Simulation summary

Compound & Space group & Case & Method & V/N [Å^3/atom] & experiment \\
\hline
gallium(III) phosphide & - & 4 GPa & DFT (PBE) & 20 & GaP (F-43m) at ambient pressure: volume = 20.24 Å³/atom (diffraction) \\
hexagonal trisodium antimonide & P6$_{3}$/mmc & - & DFT (r2SCAN) & 29 & volume = 29.48 Å³/atom (diffraction) \\
tetragonal GeSiC$_{2}$ & P$\bar{4}$m2 & - & PET-MAD-S 1.6 (machine-learned potential) & 11 & - \\
zinc-blende HgSe & F-43m & at 8 GPa & Stillinger-Weber (force field) & 25 & HgSe (F-43m) at ambient pressure: volume = 27.98 Å³/atom (diffraction) \\